HSE predicts that PbMg6O8 (Fm-3m) has a theoretical min. direct gap of 3.83 eV, a theoretical band gap including spin-orbit coupling of 3.83 eV and a theoretical minimum vertical band gap in the presence of SOC of 3.83 eV.
HSE predicts that Cs3ScSb2 (Ibam, orthorhombic) has a theoretical min. direct gap of 1.32 eV, a theoretical band gap including spin-orbit coupling of 1.30 eV and a theoretical minimum vertical band gap in the presence of SOC of 1.30 eV.
HSE gives ScSb3S6 (P21/m) a theoretical min. direct gap of 1.41 eV, a theoretical band gap including spin-orbit coupling of 1.38 eV and a theoretical minimum vertical band gap in the presence of SOC of 1.38 eV.
HSE gives Nb2Rh2InBi (I-42d) a theoretical min. direct gap of 0.96 eV, a theoretical band gap including spin-orbit coupling of 0.88 eV and a theoretical minimum vertical band gap in the presence of SOC of 0.88 eV.
HSE predicts that CsIn(SO4)2 (P-3) has a theoretical min. direct gap of 6.41 eV and a theoretical band gap including spin-orbit coupling of 6.26 eV.
r²SCAN+rVV10 gives cubic rubidium hexaiodotellurate(IV) a theoretical min. direct gap of 1.77 eV and a theoretical band gap including spin-orbit coupling of 1.17 eV. In experiments on Rb2TeI6 (P4/mnc), the optical gap is 1.43 eV (optical).
r²SCAN+U+rVV10 gives C2H7Cl2MnNO2 (C2/c, monoclinic) a theoretical min. direct gap of 4.25 eV.
r²SCAN+rVV10 gives Tl3Pb2PaS6 (C2/m) a theoretical min. direct gap of 1.93 eV and a theoretical band gap including spin-orbit coupling of 1.71 eV.
r²SCAN+rVV10 predicts that Tl2TiBr6 (P21/c) has a theoretical min. direct gap of 1.59 eV and a theoretical band gap including spin-orbit coupling of 1.49 eV.
HSE gives RbAlH2 (Pnma, orthorhombic) a theoretical min. direct gap of 1.81 eV and a theoretical band gap including spin-orbit coupling of 1.81 eV.
HSE gives CsMgPO4 (caesium magnesium phosphate) (Pnma, orthorhombic) a theoretical min. direct gap of 6.29 eV and a theoretical band gap including spin-orbit coupling of 6.30 eV.
HSE predicts that CdAsSe2Cl (C2/m, monoclinic) has a theoretical min. direct gap of 1.54 eV and a theoretical band gap including spin-orbit coupling of 1.51 eV.